Computed values

According to HSE, Ni substituting for Si in FeSi-type RuSi (P213) (1 in 16) (remark: doubtful: the moment doesn't fit the electron count, so bands are partly filled on this k-mesh) has a theoretical max. energy gap near E<sub>F</sub> of 0.296 eV, a theoretical E<sub>LUMO</sub> − E<sub>HOMO</sub> of 0.000 eV, a total magnetization of the cell of 1 μ_B and a largest on-site spin moment of 1.234 μ_B. In the lab, undoped RuSi (P213) shows a band gap of 0.31 eV (activated resistivity). At the HSE level, a neutral S-on-Se antisite (site 2 of 2) in Cd4SSe3 (Pmm2) (32-atom cell) shows a theoretical max. energy gap near E<sub>F</sub> of 1.603 eV and a theoretical E<sub>LUMO</sub> − E<sub>HOMO</sub> of 1.603 eV. At the GW (G0W0 from HSE06) level, Mn substituting for Ga (next to 3 N and 1 P) in Ga3N2P (R3) (1 in 24) (remark: doubtful) shows a theoretical max. energy gap near E<sub>F</sub> of 1.001 eV and a theoretical E<sub>LUMO</sub> − E<sub>HOMO</sub> of 1.001 eV. At the GGA-PBEsol level, the neutral H interstitial (H<sub>i</sub>) in CuAlF<sub>6</sub> (R-3) (calculated in a cell of 32 atoms) shows a theoretical max. energy gap near E<sub>F</sub> of 5.499 eV and a theoretical E<sub>LUMO</sub> − E<sub>HOMO</sub> of 0.000 eV. At the GGA-PBEsol level, Cd replacing W (Cd<sub>W</sub>) in BaWO<sub>4</sub> (C2/c) (1 in every 4 substituted) shows a theoretical max. energy gap near E<sub>F</sub> of 2.740 eV and a theoretical E<sub>LUMO</sub> − E<sub>HOMO</sub> of 0.044 eV. According to optB88-vdW, P replacing Bi (P<sub>Bi</sub>) in Sr<sub>2</sub>Ca<sub>2</sub>SbBiO (I4mm) (1 in every 5 substituted) has a theoretical max. energy gap near E<sub>F</sub> of 0.875 eV and a theoretical E<sub>LUMO</sub> − E<sub>HOMO</sub> of 0.875 eV. At the M06-SX level, Pb replacing Sn (Pb<sub>Sn</sub>) (site 3 of 3) in Sn<sub>3</sub>Ge<sub>4</sub>Te<sub>7</sub> (Cm) (1 in every 12 substituted) (remark: doubtful: the cells may differ in a second way, such as a distortion that only some of them made, so their differences needn't come from the stated change) shows a theoretical max. energy gap near E<sub>F</sub> of 0.673 eV and a theoretical E<sub>LUMO</sub> − E<sub>HOMO</sub> of 0.673 eV. At the HSE level, Li replacing Hg (Li<sub>Hg</sub>) in ordered Mg<sub>0.5</sub>Hg<sub>0.5</sub>Se (P2<sub>1</sub>/m) (doped with 12.5% lithium) shows a theoretical max. energy gap near E<sub>F</sub> of 1.120 eV and a theoretical E<sub>LUMO</sub> − E<sub>HOMO</sub> of 0.000 eV.